[r²SCAN+D3(BJ)-ATM+SOC] CN3Zr4 (#221): DOS within ~0.2 eV of E_F = 0.278 states/eV per atom
[PBE] HfO6Pb2Ti (#123), pressure: 8 GPa: directionally averaged hole effective mass (harmonic mean) = 0.400 m_0
[r2SCAN] D022 Al3Ti (#139) (remark: without LO-TO splitting): ω_max(Γ) = 362 cm-1
[PET-OMat-S (machine-learned potential)] Ru2TiW (#123): average volume per atom = 14.8 Å³/atom
[SCAN] NbO6Pb2W (#123), pressure: 8 GPa: DOS within ~0.2 eV of E_F = 0.338 states/eV per atom
[PBEsol] CaO6SrZr2 (#123): CBM effective mass = 0.49 m_0
[GFN1-xTB (tight binding)] GeN8Si5 (#6), (001) in-plane biaxial strain of +1.5%: CBM effective mass = 0.96 m_0
[PET-MAD-S 1.6 (machine-learned potential)] Pb2Pd3As (R-3m): compression modulus = 102 GPa
[PBEsol] MgZnAsI (P3m1): formation energy from the elements = -0.41 eV atom⁻¹
[LDA] NbMoSeTe3 (P3m1): DOS within ~0.2 eV of E_F = 0.663 states/eV per atom
[PBEsol] ZrRuSi (P-62m), at 3 GPa: average volume per atom = 15.4 Å³/atom [lab value: ZrRuSi (P-62m) at ambient pressure: volume = 15.78 Å³/atom (diffraction)]
[r2SCAN] 2H-CSi (#186): calculated VBM–CBM gap = 2.69 eV [lab value: band gap = 3.2 eV (2H)]
[LDA] S3Se2Zn5 (#8): calculated min. direct gap = 1.430 eV
[PBEsol] HfO2 (P42/nmc), -0.5% biaxial strain in the (001) plane (remark: without LO-TO splitting): ω_max(Γ) = 685 cm-1 [lab value: unstrained HfO2 (P21/c): highest zone-centre phonon = 773 cm⁻¹ (Raman scattering)]
[SevenNet-l3i5 (machine-learned potential)] ZrNi4Zn (F-43m): formation energy from the elements = -0.42 eV atom⁻¹
[PBE] Rb2SnF6 (P-3m1): ρ = 4.085 g cm⁻³, mean nearest-neighbor separation = 2.232 angstrom, cell parameter a = 6.185 angstrom, c-axis lattice parameter = 4.952 angstrom, mean Sn-site bond distance (CN = 6) = 2.010 angstrom
[PBEsol] Si4TiW2Zr (#6): calculated VBM–CBM gap = 0.00 eV
[SevenNet-l3i5 (machine-learned potential)] LiSbTi2S6 (R3): Hill-averaged shear modulus G_H = 18.18 GPa, Young's modulus E in the Hill approximation = 48.60 GPa, C11 = 89.30 GPa, C12 = 39.52 GPa, C13 = 32.06 GPa, C33 = 67.35 GPa
[PBEsol] InI, sheet: calculated VBM–CBM gap = 1.92 eV
[MACE-MPA-0 (machine-learned potential)] La2LuO6Y (#14): compression modulus = 139 GPa
[r2SCAN] Al4Mo6Nb5Ta (#5), (001) in-plane biaxial strain of +2.4%: average volume per atom = 16.8 Å³/atom
[PBEsol] As4NaScZn4 (#10): mean As-site bond distance (CN = 7) = 2.662 angstrom
[MACE-MPA-0+D3(BJ) (machine-learned potential)] Al4S2SeTe (#156), ε_[11-20] = +3%, uniaxial: strain energy = 3.363 meV atom⁻¹, uniaxial stress (+ tensile, − compressive) = 1.405 GPa
[r²SCAN+D3(BJ)] HfSnS4 (P-3m1): CBM effective mass = 0.47 m_0
[r²SCAN+rVV10] Ga3O6Sc (#164) (remark: doubtful: it includes the strain energy of another functional's geometry): formation energy from the elements = -2.56 eV atom⁻¹
[GW (G0W0 from PBE)] LiLaV2O7 (I-4m2): calculated min. direct gap = 1.906 eV
[PBEsol] In2Ga2As3Sb (Cm): calculated VBM–CBM gap = 0.00 eV
[MACE-MPA-0 (machine-learned potential)] N6TaW4Zr (#156), (0001)-plane biaxial strain: +1.5%, cell clamped out of plane: strain energy = 8.048 meV atom⁻¹, average in-plane stress (tensile positive) = 7.803 GPa
[rev-vdW-DF2] HfPtS4 (#10) (remark: doubtful): directionally averaged hole effective mass (harmonic mean) = 0.664 m_0
[WC] Mo4AlS8 (F-43m), at 4.5 GPa (remark: doubtful: the smearing may have much effect on the result): magnetic moment = 0.05 Bohr magnetons per atom
[r2SCAN] RbZn4As3 (P4/mmm), +1.5% biaxial strain in the (001) plane, other dimensions held (remark: without LO-TO splitting): ω_max(Γ) = 225 cm-1
[PBEsol] ErNbO2 (R-3m): magnetic moment = 0.62 Bohr magnetons per atom